HfMo3 (Immm) by PBEsol -> elastic Debye temperature 359.8 K
AuGeP2 (I-42d) by r²SCAN -> lattice constant a 5.566 Å, lattice constant c 10.70 Å, density 6.644 g/cm³, mean distance to the nearest neighbour 2.367 Å, shortest distance between two atoms 2.354 Å
(001)-oriented LaRhIn2 surface (Cmcm), 15.8 Å film by optB88-vdW -> density of states within about 0.2 eV of the Fermi level 0.559 states/eV per atom
FrRb2Ag3Sb2 (R-3m), point defect Ar_i×, 32-atom cell, from the pure elements by PBEsol -> defect formation energy 2.02 eV
Sc12TiIn3 (P4/mmm), neutral O interstitial, 32-atom cell by LDA -> density of states within about 0.4 eV of the Fermi level 1.364 states/eV per atom
MgLa2GeO6 (R-3), point defect K_La, 1 in 6 by PBEsol+SOC -> net spin moment of the cell 1.951 μB, largest spin moment on one atom 0.297 μB, largest orbital moment on one atom, in size 0.006 μB
enargite-type Cu3SbS4, point defect As_Sb, 1 in 4 by r2SCAN+SOC -> density of states within about 0.4 eV of the Fermi level 0.186 states/eV per atom
Sc6HfZrO2 (Cm) by optPBE-vdW -> energy of formation -1.24 eV/atom
Co4Ge6SnSi (Cm) by r²SCAN -> density of states within about 0.4 eV of the Fermi level 0.417 states/eV per atom, energy of mixing from Co2Ge3Si and Co2Ge3Sn in the Aem2 structure 13.52 meV/atom
(100)-oriented Ca4LaSe5 surface (I4/mmm), 8.3 Å film by HISS (remark: doubtful) -> density of states within about 0.2 eV of the Fermi level 0.252 states/eV per atom
Pd2Bi (P-62m), Ag substituting for Pd (13-fold site), 1 in 18 by optB88-vdW (remark: doubtful: it includes the strain energy of another functional's geometry) -> substitution energy 0.25 eV
CaNi2Ga2 (P4/nmm) by HSE06 (remark: doubtful: it includes the strain energy of another functional's geometry) -> energy of formation -0.44 eV/atom
Ba5SbP2 (Fmmm), point defect Te_P, 1 in 8 by HSE06 (remark: doubtful: it includes the strain energy of another functional's geometry) -> substitution energy -0.51 eV
BaPtZn (P63/mmc), point defect V_Pt×, 24-atom cell, from the pure elements by PBEsol -> defect formation energy 1.74 eV
Bi2Se2Te (Immm) by HISS+SOC -> calculated band gap 0.48 eV; vs lab value: Bi2Se2Te (alloy, R-3m): band gap 0.25 eV (ARPES at 10-80 K)
CoTeO3 (Pnma) by r²SCAN (remark: not the ground state) -> volume 12.0 Å³/atom
Y3Pt2Ni (P4/mmm), point defect Cu_Ni, 25% Cu by r²SCAN -> lattice constant a 3.460 Å
Zr6MnSnPb (P-6) by r²SCAN -> density of states within about 0.4 eV of the Fermi level 0.978 states/eV per atom, energy of mixing from Zr6MnSn2 and Zr6MnPb2 in the P-62m structure -0.374 meV/atom
HfGe4SiN8 (R3m), point defect V_Ge× (6-fold site), 28-atom cell by r²SCAN -> calculated widest gap near the Fermi level 0.689 eV, calculated gap between filled and empty levels 0.000 eV
BaPbHfZrO6 (Cm) by LDA -> volume 13.9 Å³/atom
double perovskite Sc2MnNiO6, point defect V_Ni×, 40-atom cell, from the pure elements by r2SCAN+rVV10 (remark: not the ground state; doubtful: it includes the strain energy of another functional's geometry) -> defect formation energy 3.68 eV
CrRh4Ga3 (R-3m), point defect V_Ga× (14-fold site), 32-atom cell, from the pure elements by PET-OMat-S (machine-learned potential) -> defect formation energy 2.10 eV
Ca3SiO (Imma), point defect Cd_Ca (11-fold site), 4.17% Cd by r²SCAN -> lattice constant a 6.607 Å, lattice constant b 9.404 Å, lattice constant c 6.664 Å, mean distance from the doped site to its 2 nearest neighbours 2.551 Å, change in volume per atom -0.189 %
CaSb (R3m), point defect Bi_Sb (site 2 of 2), 1 in 16 by HSE06 -> calculated gap between filled and empty levels 0.062 eV